We ran r2SCAN meta-GGA on Ca2IrO4 [I4/mmm] and found that its lattice constant a is 3.874 Å, its lattice constant c is 12.02 Å, its density is 6.193 g/cm³ and its mean distance to the nearest neighbour is 2.043 Å. We ran HSE06+D3 on C10H8I2N2Pt [C2/c] (at 1.5 GPa) and found that its lattice constant a is 16.92 Å, its lattice constant b is 9.628 Å, its lattice constant c is 7.238 Å, its density is 3.641 g/cm³, its mean distance to the nearest neighbour is 1.298 Å and its shortest distance from C to its first shell of neighbours is 1.080 Å. We ran r2SCAN meta-GGA on La2Mo4O15 [P2_1/c] (+0.5% isotropic strain within the (001) plane) and found that its lattice constant a is 9.119 Å, its lattice constant b is 12.87 Å, its lattice constant c is 13.98 Å, its density is 4.804 g/cm³, its mean distance to the nearest neighbour is 1.819 Å and its shortest distance from Mo to its first shell of neighbours is 1.711 Å. Measurements on La2Mo4O15 (P21/c) find a = 9.036 Å (X-ray and neutron powder diffraction, on the paper's own axes). When Sr2La2CuAgO8 [Amm2] is calculated with r2SCAN meta-GGA, the lattice constant a is 5.554 Å, the lattice constant b is 5.561 Å, the lattice constant c is 12.61 Å, the density is 6.418 g/cm³ and the mean distance to the nearest neighbour is 2.117 Å. When Al4InGaP4As2 [Cm] (+4.5% uniaxial deformation along [001]) is calculated with r2SCAN meta-GGA, the lattice constant a is 20.66 Å, the lattice constant b is 3.914 Å, the lattice constant c is 7.177 Å, the density is 3.474 g/cm³, the mean distance to the nearest neighbour is 2.405 Å and the shortest distance from Al to its first shell of neighbours is 2.356 Å. We ran r2SCAN meta-GGA on Ta6Ni7 [R-3m] and found that its lattice constant a is 4.828 Å, its lattice constant c is 26.28 Å, its density is 14.05 g/cm³ and its mean distance to the nearest neighbour is 2.526 Å. When Sc3VRu4 [R-3m] (-0.75% isotropic strain within the (0001) plane) is calculated with r2SCAN meta-GGA, the lattice constant a is 4.411 Å, the lattice constant c is 21.95 Å, the density is 7.947 g/cm³, the mean distance to the nearest neighbour is 2.640 Å, the shortest distance from Ru to its first shell of neighbours is 2.623 Å and the longest distance from Ru to its first shell of neighbours is 3.283 Å. We ran DFT (PBEsol) on MnCo2Al5 [I4/mmm] and found that its lattice constant a is 3.851 Å, its lattice constant c is 13.72 Å, its density is 5.023 g/cm³ and its mean distance to the nearest neighbour is 2.485 Å. We ran r2SCAN meta-GGA on Hf3Ti2O10 [R-3m] and found that its lattice constant a is 3.515 Å, its lattice constant c is 42.42 Å, its density is 8.684 g/cm³ and its mean distance to the nearest neighbour is 2.105 Å. We ran HSE06+D3 on LaFCl2 [R3m] (P = 4 GPa) and found that its lattice constant a is 4.117 Å, its lattice constant c is 17.50 Å, its density is 4.438 g/cm³, its mean distance to the nearest neighbour is 2.656 Å, its shortest distance from La to its first shell of neighbours is 2.377 Å and its longest distance from La to its first shell of neighbours is 2.377 Å. When beta-CuCNS [P6_3mc] is calculated with DFT (PBEsol), the lattice constant a is 3.762 Å, the lattice constant c is 10.86 Å, the density is 3.033 g/cm³, the mean distance to the nearest neighbour is 1.468 Å, the shortest distance from N to its first shell of neighbours is 1.175 Å and the longest distance from N to its first shell of neighbours is 1.175 Å. When CuCNS (P63mc) is measured, a = 3.85, c = 10.938 Å. When CuCNS (phase not stated) is measured, the density is 2.846 g/cm³. When C24H18N6 [P-1] (P = 0.5 GPa) is calculated with r2SCAN+D3(BJ), the lattice constant a is 6.640 Å, the lattice constant b is 8.358 Å, the density is 1.451 g/cm³, the mean distance to the nearest neighbour is 1.154 Å, the shortest distance from C to its first shell of neighbours is 1.081 Å and the longest distance from C to its first shell of neighbours is 1.488 Å. In the lab, C24H18N6 (P-1) shows a = 6.899, b = 8.655, c = 9.67 Å (single crystal, 298 K, single-crystal X-ray diffraction, on the paper's own axes). When RhGe4 [P3121] is calculated with r2SCAN meta-GGA, the lattice constant a is 6.217 Å, the lattice constant c is 7.829 Å, the density is 7.480 g/cm³ and the mean distance to the nearest neighbour is 2.540 Å. Experiment gives RhGe4 (P3121) a = 6.19, c = 7.802 Å (hexagonal, synthesised at 2.5 GPa) and a density of 7.5 g/cm³ (experimental, not X-ray). When Co3Rh2PtNi2 [Cm] is calculated with r2SCAN meta-GGA, the lattice constant a is 16.90 Å, the lattice constant b is 2.652 Å, the lattice constant c is 4.398 Å, the density is 11.72 g/cm³, the mean distance to the nearest neighbour is 2.508 Å and the β of the conventional cell is 92.01 °. When Nb3Mo13 [Amm2] (P = 10 GPa) is calculated with r2SCAN meta-GGA, the lattice constant a is 8.864 Å, the lattice constant b is 6.284 Å, the lattice constant c is 8.874 Å, the density is 10.25 g/cm³, the mean distance to the nearest neighbour is 2.703 Å and the shortest distance from Mo to its first shell of neighbours is 2.694 Å. When SnPt4S10 [C2/m] (P = 3 GPa) is calculated with r2SCAN+D3(BJ), the lattice constant a is 20.92 Å, the lattice constant b is 3.563 Å, the lattice constant c is 7.942 Å, the density is 7.404 g/cm³, the mean distance to the nearest neighbour is 2.390 Å and the shortest distance from S to its first shell of neighbours is 2.377 Å. When Ti3PtS8 [R-3m] (+4.5% isotropic strain within the (0001) plane) is calculated with HSE06+D3, the lattice constant a is 7.065 Å, the lattice constant c is 17.54 Å, the density is 3.910 g/cm³, the mean distance to the nearest neighbour is 2.421 Å, the shortest distance from S to its first shell of neighbours is 2.407 Å and the longest distance from S to its first shell of neighbours is 2.448 Å. We ran r2SCAN meta-GGA on MgHg3S2Se2 [R3m] (-2% biaxial strain in the (0001) plane) and found that its lattice constant a is 4.168 Å, its lattice constant c is 42.10 Å, its density is 6.671 g/cm³, its mean distance to the nearest neighbour is 2.548 Å, its shortest distance from Hg to its first shell of neighbours is 2.550 Å and its longest distance from Hg to its first shell of neighbours is 2.662 Å. When Cd2Zn2SeTe3 [P-4m2] is calculated with HSE06 hybrid DFT, the lattice constant a is 4.405 Å, the lattice constant c is 12.53 Å, the density is 5.582 g/cm³ and the mean distance to the nearest neighbour is 2.675 Å. When V5Ir [Cmmm] is calculated with r2SCAN meta-GGA, the lattice constant a is 4.302 Å, the lattice constant b is 12.53 Å, the lattice constant c is 2.958 Å, the density is 9.308 g/cm³, the mean distance to the nearest neighbour is 2.543 Å and the shortest distance from Ir to its first shell of neighbours is 2.600 Å. We ran r2SCAN meta-GGA on Y3CoAl3Si2 [P-62m] and found that its lattice constant a is 6.854 Å, its lattice constant c is 4.157 Å, its density is 4.545 g/cm³, its mean distance to the nearest neighbour is 2.685 Å, its shortest distance from Co to its first shell of neighbours is 2.605 Å and its longest distance from Co to its first shell of neighbours is 2.774 Å. When Zn4SSe2Te [Pmm2] is calculated with DFT (PBEsol), the lattice constant a is 4.018 Å, the lattice constant b is 8.050 Å, the lattice constant c is 5.646 Å, the density is 5.266 g/cm³, the mean distance to the nearest neighbour is 2.407 Å and the shortest distance from Se to its first shell of neighbours is 2.443 Å. When Ga4NP2Sb [P3m1] is calculated with r2SCAN meta-GGA, the lattice constant a is 3.806 Å, the lattice constant c is 12.68 Å, the density is 4.976 g/cm³ and the mean distance to the nearest neighbour is 2.247 Å. When TiCoSi [Pnma] (-2% uniaxial strain along [100]) is calculated with r2SCAN meta-GGA, the lattice constant a is 5.977 Å, the lattice constant b is 3.713 Å, the lattice constant c is 6.853 Å, the density is 5.891 g/cm³, the mean distance to the nearest neighbour is 2.370 Å and the shortest distance from Ti to its first shell of neighbours is 2.591 Å. In experiments on TiCoSi (Pnma), a = 6.1 Å (powder, Guinier X-ray diffraction, on the paper's own axes). When Ba3ZrTi2O9 [Pmm2] (+1% isotropic strain within the (010) plane) is calculated with r2SCAN meta-GGA, the lattice constant a is 4.118 Å, the lattice constant b is 12.02 Å, the lattice constant c is 4.200 Å, the density is 5.931 g/cm³, the mean distance to the nearest neighbour is 2.127 Å and the shortest distance from O to its first shell of neighbours is 1.820 Å. When ZnCd4S4Se [P1] is calculated with HSE06 hybrid DFT, the lattice constant a is 5.852 Å, the lattice constant b is 7.139 Å, the lattice constant c is 7.156 Å, the density is 4.808 g/cm³, the mean distance to the nearest neighbour is 2.464 Å and the shortest distance from S to its first shell of neighbours is 2.358 Å. When CoPd4In3 [P2/m] (+0.8% isotropic strain within the (001) plane) is calculated with DFT (PBEsol), the lattice constant a is 5.622 Å, the lattice constant b is 4.056 Å, the lattice constant c is 5.625 Å, the density is 10.76 g/cm³, the mean distance to the nearest neighbour is 2.718 Å and the shortest distance from Co to its first shell of neighbours is 2.688 Å. When ScOF [Pmmn] is calculated with HSE06+D3, the lattice constant a is 3.305 Å, the lattice constant b is 3.919 Å, the lattice constant c is 5.540 Å, the density is 3.700 g/cm³ and the mean distance to the nearest neighbour is 2.067 Å. When Heusler MnCo2Si [Fm-3m] is calculated with DFT (PBEsol), the lattice constant a is 5.560 Å, the density is 7.763 g/cm³ and the mean distance to the nearest neighbour is 2.408 Å. As measured, it has a = 5.654 Å. We ran r2SCAN meta-GGA on YSc2In2N5 [R3m] and found that its lattice constant a is 3.310 Å, its lattice constant c is 39.74 Å, its density is 6.320 g/cm³, its mean distance to the nearest neighbour is 2.305 Å, its shortest distance from Sc to its first shell of neighbours is 2.268 Å and its longest distance from Sc to its first shell of neighbours is 2.314 Å. When kesterite-type MgCu2SnSe4 is calculated with r2SCAN meta-GGA, the lattice constant a is 5.754 Å, the lattice constant c is 11.59 Å, the density is 5.072 g/cm³ and the mean distance to the nearest neighbour is 2.458 Å. As measured, MgCu2SnSe4 (tetragonal, I-42m) has a density of 5.188 g/cm³ (polycrystal, directly measured). When C5H9NO6S [P-1] (+1.5% uniaxial deformation along [001]) is calculated with HSE06+D3, the lattice constant a is 5.632 Å, the lattice constant b is 8.913 Å, the lattice constant c is 9.763 Å, the density is 1.627 g/cm³, the mean distance to the nearest neighbour is 1.135 Å and the shortest distance from H to its first shell of neighbours is 1.015 Å. Experimentally, C5H9NO6S (P-1) has a = 5.655, b = 8.87, c = 9.734 Å (100 K, X-ray diffraction, on the paper's own axes).